DFT results

formula	symmetry	method	calculated band gap [eV]	experiment
Cs2CaSnF6	Fm-3m	HSE06+D3	5.32	-
Ni7 O8 V1	Fm$\bar{3}$m, #225	r²SCAN+U	0.92	-
CsGa2F6	Fd-3m	r²SCAN	0.00	-
Cu1 Ga1 Hg2 Mg1 Te5	C222$_1$, #20	HSE06	1.06	-
Ba3 O9 Y4	R$\bar{3}$c, #167	DD-RSH-CAM with spin-orbit coupling	6.59	Ba3 O9 Y4 (R3): band gap = 5.59 eV (powder, diffuse reflectance)
ordered Mg$_{0.25}$Cd$_{0.5}$Zn$_{0.25}$Sb	P2$_1$, #4	HSE06	0.72	-
Ba1 La2 Mn1 O5	I4/mcm, #140	r²SCAN+U	2.75	-
Y3ScO6	R-3	HSE06	6.22	-
PbTe	P63/mmc	HSE06	0.92	PbTe (phase not stated): band gap = 0.3 eV (298 K, from conductivity slope or optical absorption edge, not stated which)
Pd1 Pt2 Se3	P4$_2$/mbc, #135	HSE06	0.97	-
La2 Y1	P6$_3$/mmc, #194	PBEsol	0.00	-
cubic perovskite barium bismuth oxide	-	r²SCAN+rVV10	0.00	-